Calculated properties

Formula & Space group & Case & measured & Method & Remark & Result \\
\hline
InGaSSe & P-6m2 & - & - & LDA & without LO-TO splitting & highest-frequency Γ mode without LO–TO splitting 325 cm^-1 \\
In3AlN4 & C2/m & - & - & r²SCAN & - & electron band mass 0.14 mₑ \\
Ni$_{2}$PtMn$_{3}$Sb$_{3}$ & P3m1, #156 & - & - & LDA (VWN) & - & total magnetic moment per atom 1.33 μ_B/atom \\
GaInY$_{2}$O$_{6}$ & P-6m2, #187 & biaxial ε$_{∥}$ = +1%, (10-10) plane & - & GGA-PBEsol & - & V/N 13.3 Å^3/atom \\
Pd$_{3}$Nb$_{4}$P$_{8}$ & P-4m2, #115 & - & - & PET-OMat-S (machine-learned potential) & - & lowest q = 0 optical phonon frequency ν$_{opt}$ (minus sign if imaginary) -126.2 cm^-1 \\
Sn$_{4}$Pb$_{2}$S$_{3}$Se$_{3}$ & Pm, #6 & uniaxial strain ε = -1.5% along [001] & - & GGA-PBE & doubtful & longest S bond length in the first coordination shell 3.151 Å \\
TiRuCN & P3m1, #156 & - & - & r²SCAN & - & V/N 10.0 Å^3/atom \\
ZrSe$_{2}$ & P2$_{1}$/c, #14 & - & ZrSe2 (P-3m1): band gap 1.18 eV & LAK & - & calculated electronic band gap 0.81 eV \\
Fe$_{3}$Mn$_{3}$HfSiGe$_{5}$ & P2, #3 & biaxial ε$_{∥}$ = +1.6%, (100) plane & - & MACE-MPA-0 (machine-learned potential) & - & strain energy per atom 5.974 meV atom⁻¹; ⟨σ$_{∥}$⟩ (tension positive) 4.213 GPa \\
WTaN$_{2}$ & Pmm2, #25 & biaxial ε$_{∥}$ = +3%, (100) plane & - & rev-vdW-DF2 & - & V/N 10.9 Å^3/atom \\
RuScGe$_{2}$ & Fm-3m, #225 & - & - & r²SCAN & - & V/N 15.8 Å^3/atom \\
VCrLi$_{4}$O$_{6}$ & C2/c, #15 & - & - & PBE+U & - & V/N 8.8 Å^3/atom \\
InKS$_{2}$ & R-3m, #166 & biaxial ε$_{∥}$ = -0.75%, (0001) plane & - & GGA-PBEsol & - & calculated minimum vertical band gap 2.152 eV \\
CdPr$_{3}$C & Pm-3m, #221 & - & - & GGA-PBE & - & density of states within about 0.2 eV of the Fermi energy 4.119 states/eV per atom; spin polarization near the Fermi level 76.35 %; max. atomic spin moment m$_{s}$ 1.973 Bohr magnetons \\
delta′-NbN & P6$_{3}$/mmc, #194 & - & - & rVV10 & - & density of states within about 0.2 eV of the Fermi energy 0.205 states/eV per atom; Fermi-surface average of v$_{F}$ 4.192 10⁵ m/s \\
Ga$_{7}$P$_{6}$As & R3m, #160 & [0001]–[1-100] shear strain: +4.5% & - & GFN1-xTB (tight binding) & - & strain energy per atom 4.963 meV atom⁻¹; shear component of the stress tensor 1.577 GPa \\